Formula & Symmetry & System & Method & Remark & Result & observed \\
\hline
Al$_{5}$B$_{2}$P$_{7}$ & Imm2, No. 44 & - & PET-OMat-S+D3(BJ) (machine-learned potential) & - & ΔH$_{f}$ -0.39 eV per atom & - \\
Si2GeO6 & C222 & - & HSE06@PBE & - & theoretical E$_{g}$ 6.72 eV & - \\
wolframite-type scandium niobate & - & -2% (001) biaxial strain & HSEsol & - & theoretical E$_{g}$ 5.01 eV & ScNbO4 (P2/c): optical gap 4.8 eV (from a fit with excitons, not a Tauc plot, at room temperature, by diffuse reflectance, on a powder) \\
Ga$_{8}$Te$_{3}$Se$_{3}$S$_{2}$ & P3m1, No. 156 & - & PBE+D3(BJ) & - & ΔH$_{f}$ -0.46 eV per atom & - \\
δ-Pd2Al3 & P-3m1 & - & AM05 & - & atomic volume 15.8 A^3/atom & - \\
Ba4Ta2O9 & P63/m & -1.2% biaxial strain in the (0001) plane & r²SCAN & - & atomic volume 17.5 A^3/atom & unstrained Ba4Ta2O9 (P63/m): volume 17.83 Å³/atom (diffraction) \\
Fe$_{2}$PdCo & P3m1, No. 156 & - & PET-OMat-S (machine-learned potential) & - & ΔH$_{f}$ 0.11 eV per atom & - \\
ordered Ge$_{0.25}$Si$_{0.75}$C & P3m1, No. 156 & -0.5% (0001) biaxial strain & GGA-PBEsol & - & strain energy 1.055 meV atom⁻¹; mean in-plane stress σ$_{∥}$ (positive = tensile) -2.919 GPa & - \\
Pb$_{2}$HfSnO$_{6}$ & Pmm2, No. 25 & - & GGA-PBEsol & - & hole conductivity effective mass (directional harmonic mean) 0.622 m_e & - \\
AsNbO$_{4}$ & Pna2$_{1}$, No. 33 & +1.6% uniaxial deformation along [001] & MACE-MPA-0 (machine-learned potential) & - & atomic volume 14.5 A^3/atom & - \\
SbSc3O6 & R3 & - & SevenNet-l3i5+D3(BJ) (machine-learned potential) & without LO-TO splitting & highest Γ-point phonon frequency 606 cm⁻¹ & - \\
GaSbP2 & P-4m2 & on the lattice of GaAlP2 & GGA-PBE & - & DOS within ~0.2 eV of E$_{F}$ 0.581 states/eV per atom & - \\
MgZn2O3 & Imm2 & - & r²SCAN & - & lattice parameter along the a axis 3.235 Å; cell length b 9.670 Å; c-axis lattice parameter 4.539 Å; crystallographic density D$_{x}$ 4.750 g/cc; average distance from each atom to its closest neighbor 1.966 Å; minimum first-shell distance around O 1.957 Å & - \\
NbSnS4 & - & sheet & GGA-PBE & - & workfunction 5.70 eV & - \\
IrNi2Si6 & I4/mmm & - & SevenNet-l3i5 (machine-learned potential) & - & atomic volume 14.1 A^3/atom & - \\
Sr2ZrRuO6 & I4/m & +2% biaxial strain in the (001) plane, other dimensions held & GGA-PBEsol & - & DOS within ~0.2 eV of E$_{F}$ 0.266 states/eV per atom; spin polarization near E$_{F}$ -94.65 %; highest spin moment of any atom 1.068 μB; strain energy 11.58 meV atom⁻¹; mean in-plane stress σ$_{∥}$ (positive = tensile) 7.164 GPa & - \\
InBi & F-43m & - & GGA-PBE & - & shear modulus (VRH average) 13.33 GPa; E$_{VRH}$ 34.89 GPa; total energy with respect to the P4/nmm structure 11.45 meV atom⁻¹; Poisson's ratio (Voigt–Reuss–Hill average) 0.308; speed of sound (longitudinal, polycrystalline) 2.685 km s⁻¹; transverse sound velocity v$_{t}$ of the polycrystalline aggregate 1.413 km s⁻¹ & - \\
Sr$_{2}$TiSnO$_{6}$ & I4/m, No. 87 & -0.8% uniaxial deformation along [100] & GGA-PBEsol & - & atomic volume 12.4 A^3/atom & - \\
alpha-LiFeO2-type lithium indium oxide & - & -1.2% (001) biaxial strain & PET-OMAD-S (machine-learned potential) & - & atomic volume 10.9 A^3/atom & - \\
LiCs$_{3}$BrICl$_{2}$ & P4/mmm, No. 123 & - & HSE06@PBE & - & theoretical E$_{g}$ 4.44 eV & - \\
Li6MgF8 & Fm-3m & -2% biaxial strain in the (110) plane & HSE06@PBE & - & theoretical E$_{g}$ 10.87 eV & - \\
manganese telluride (MnTe) & P6$_{3}$/mmc, No. 194 & at 4 GPa & GGA-PBEsol & doubtful & DOS within ~0.2 eV of E$_{F}$ 0.549 states/eV per atom & - \\
ordered Ge$_{0.5}$Si$_{0.5}$O$_{2}$ & P3, No. 143 & ordering with P3 symmetry, 62% of pairs unlike & rigid-ion Morse (force field) & - & atomic volume 18.6 A^3/atom & - \\
Fe$_{3}$NiB$_{2}$ & Fmm2, No. 42 & +2% (001) biaxial strain, out-of-plane dimension fixed & DFT-LDA & - & magnetization M 0.83 μB/atom & - \\